{"formula": "Cs2InGaSe4", "sg": "C2", "xc": "DFT-LDA", "bulk modulus [GPa]": 17}
{"formula": "Hg2SeTe", "sg": "P3m1", "case": "uniaxial strain ε = +0.75% along [1-100]", "xc": "PET-OMAD-S (machine-learned potential)", "volume [Å³ per atom]": 31.8}
{"formula": "BiRhI6", "sg": "C2", "xc": "rVV10", "remark": "without LO-TO splitting", "top optical phonon [cm⁻¹]": 188}
{"formula": "Cs2Ca2SbBi", "sg": "P4mm", "xc": "r²SCAN", "static permittivity": 10.4}
{"formula": "Ni3In", "sg": "Pm-3m", "xc": "rVV10", "volume [Å³ per atom]": 13.3}
{"formula": "NbW4RuC6", "sg": "P-6m2", "xc": "r²SCAN", "resistivity at 300 K [μΩ cm]": 45.2}
{"formula": "Na4GaBr5", "sg": "I4/m", "xc": "GGA-PBEsol", "volume [Å³ per atom]": 26.8}
{"formula": "A15 V3Au", "case": "ε_biax = -1.6% in the (110) plane", "xc": "PET-MAD-S 1.6 (machine-learned potential)", "energy relative to the unstrained cell [meV/atom]": 5.374, "mean in-plane stress, positive in tension [GPa]": -3.875}
{"formula": "FrCsRhF5", "sg": "Pmmm", "xc": "r²SCAN", "volume [Å³ per atom]": 22.5}
{"formula": "γ-TeO2", "case": "under +1.5% shear between [010] and [001]", "experiment": "unstrained TeO2 (alpha, tetragonal paratellurite, P41212): electronic permittivity 5.38 (single crystal, along c, 300 K, FT-IR reflectance); unstrained TeO2 (amorphous): refractive index 2.184 (at 633 nm)", "xc": "GGA-PBEsol", "lowest optical phonon at the zone centre (negative if imaginary) [cm⁻¹]": 56.36, "mean electronic relative permittivity": 5.434, "long-wavelength refractive index (mean over directions)": 2.331}
{"formula": "AgAlO2", "sg": "I-42d", "xc": "B1WC", "calculated smallest direct gap [eV]": 2.367}
{"formula": "In3NPSb", "sg": "Cm", "xc": "DFT-LDA", "density of states within about 0.4 eV of the Fermi level [states/eV per atom]": 0.185}